GaPOSeS2 (space group P1) by r2SCAN => mean nearest-neighbour (NN) distance of selenium for a coordination number of 2 2.297 Å
VCu3 (space group Fm-3m) by HSE06 => formation energy 0.27 eV atom⁻¹
Zr2GaN (space group R3m) by MACE-MPA-0 (machine-learned potential) => C44 82.99 GPa, Poisson's ratio (Voigt–Reuss–Hill average) 0.284, longitudinal wave velocity of the polycrystalline aggregate 5.971 km/s, transverse sound velocity v_t of the polycrystalline aggregate 3.281 km/s, elastic Debye temperature θ_D 430.1 K
Zn4S3Se (space group P3m1) by PET-MAD-S 1.6 (machine-learned potential) => formation energy -0.97 eV atom⁻¹
wurtzite CdS (space group P6_3mc) by DD-RSH-CAM => calculated band gap 2.77 eV; vs measured: band gap 2.45 eV (298 K)
YRuSi (space group P4/nmm) by PBEsol => density of electronic states g(E) within roughly 0.2 eV on either side of the Fermi level 0.674 states/eV per atom, G_Hill 62.62 GPa, Young's modulus (Voigt–Reuss–Hill average) 158.6 GPa, C11 220.2 GPa, C12 76.92 GPa, C13 72.22 GPa
La2Fe2Al2C (space group C2/m), (001) plane strained biaxially by -0.8% by r2SCAN => cell volume per atom 18.8 Å3/atom
CaMg2Bi2 (space group P-3m1) by r2SCAN => cell volume per atom 30.1 Å3/atom; vs measured: volume 29.57 Å³/atom (173 K, diffraction)